formula & symmetry & system & method & remark & calculated smallest direct gap [eV] & observed \\
\hline
Li$_2$PdH$_4$ & I4/mmm, No. 139 & - & HSE06@PBE & - & 3.227 & - \\
CaI$_2$ (calcium iodide) & Pnnm, No. 58 & - & GW (G0W0 from PBE) & - & 5.510 & - \\
ordered AlP$_{0.25}$As$_{0.75}$ & Amm2, No. 38 & - & DFT-HSE06 & - & 2.154 & - \\
AsF$_5$ (arsenic pentafluoride) & I4/m, No. 87 & - & HSE06@PBE & - & 6.316 & - \\
PbSnO$_3$ (lead metastannate) & Amm2, No. 38 & - & DFT-PBE & - & 2.318 & PbSnO3 (Fd-3m): band gap 2.8 eV (powder, UV-vis diffuse reflectance) \\
spinel magnesium thioaluminate & - & (001) plane strained biaxially by +0.5% & DFT-r2SCAN & - & 2.973 & unstrained MgAl2S4 (Pnma): band gap 4.33 eV (single crystal, 13 K, optical absorption) \\
GeSe (germanium monoselenide) & - & ultrathin sheet, uniaxial ΔL/L$_0$ = +2% along the in-plane direction orthogonal to a shortest lattice vector & DFT-HSE06 & - & 1.348 & - \\
ordered In$_{0.5}$Ga$_{0.5}$N & Cm, No. 8 & ε_[100] = -1.6%, uniaxial & PBE0@PBE & - & 1.877 & In0.5Ga0.5N (alloy, wurtzite, P63mc): band gap 1.75 eV (film, 295 K, optical absorption) \\
Ga$_2$AlN$_3$ & Cm, No. 8 & - & HSE06@PBE & - & 3.662 & Ga2AlN3 (alloy, P63mc): band gap 4.09 eV (film, photoluminescence peak) \\
WZ gallium(III) arsenide & - & ε_[11$\bar{2}$0] = +1.2%, uniaxial & DFT-HSE06 & - & 0.854 & unstrained GaAs (F-43m): band gap 1.4 eV (300 K) \\
Sn2SSe3 & P-3m1 & +1.5% biaxial strain in the (0001) plane & PBE0@PBE & - & 1.864 & - \\
ordered Sc$_{0.5}$Ga$_{0.5}$N & P3m1, No. 156 & - & DFT (LDA) & - & 2.267 & - \\
MgZnAl$_4$O$_8$ & F$\bar{4}$3m, No. 216 & under 20 GPa & HSE06@PBE & - & 6.987 & - \\
2H-tungsten diselenide & - & (0001) plane strained biaxially by -1.5% & GFN1-xTB (tight binding) & - & 2.078 & unstrained WSe2 (P63/mmc): smallest direct gap 1.62 eV (spectroscopic ellipsometry) \\
beta-silicon nitride & P6$_3$/m, No. 176 & - & GLLB-SC & - & 7.445 & Si3N4 (c (cubic), Fd-3m): band gap 4.8 eV \\
FeSi-type osmium monosilicide & - & - & GW (G0W0 from PBEsol) & - & 0.888 & band gap 0.34 eV (cubic FeSi type, 300 K) \\
ordered Cd$_{0.8}$Hg$_{0.2}$S & P3m1, No. 156 & 10% unlike-species pairs, P3m1 ordering & HSE06@PBE & - & 1.338 & - \\
SnGeTe2 & R3m & - & DFT (LDA) & - & 0.266 & - \\
Mg$_2$Cd$_4$ZnSe$_7$ & R3m, No. 160 & - & DFT-r2SCAN & - & 1.465 & - \\
GaAlB$_2$N$_4$ & P3m1, No. 156 & (0001) plane strained biaxially by +1.5% & HSE06@PBE & - & 4.458 & - \\
zinc-blende AlP & F-43m & - & GW (G0W0 from PBE) & - & 4.031 & smallest direct gap 3.6 eV (cubic, 4.2 K, at Γ point) \\
Y$_2$ScAlO$_6$ & P4/mmm, No. 123 & - & DFT-HSE06 & - & 4.058 & - \\
SnGe$_2$S$_3$ & P3m1, No. 156 & - & DFT-PBEsol & - & 0.215 & - \\
ordered In$_{0.5}$Ga$_{0.5}$Te & I222, No. 23 & - & HSEsol & doubtful: the k-points may have missed a band edge, or a crossing of bands & 0.478 & - \\
hexagonal cadmium telluride & - & - & HSE06@PBE & - & 1.274 & CdTe (P63mc): band gap 1.47 eV (film, UV-Vis absorption) \\
ordered Ba$_{0.5}$Ca$_{0.5}$F$_2$ & R$\bar{3}$m, No. 166 & - & DFT-PBEsol & - & 6.587 & - \\
2H-copper gallium oxide & P6$_3$/mmc, No. 194 & (0001) plane strained biaxially by +1.5% & mBJ & - & 2.207 & unstrained CuGaO2 (Pna21): band gap 1.47 eV (powder, diffuse reflectance absorption edge) \\
Cd$_3$STe$_2$ & Cm, No. 8 & under 2 GPa & HSE06@PBE & - & 1.029 & - \\
SnSSe & C2/m & - & PBEsol0 & - & 2.222 & - \\
La2Si2O7 & Fd-3m & - & DFT-HSE06 & - & 5.484 & - \\
SrPbTi$_2$O$_6$ & I4mm, No. 107 & - & GLLB-SC & - & 4.012 & - \\
ordered AlP$_{0.5}$As$_{0.5}$ & P3m1, No. 156 & ε_[0001] = +3%, uniaxial & GW (G0W0 from PBE) & - & 2.833 & - \\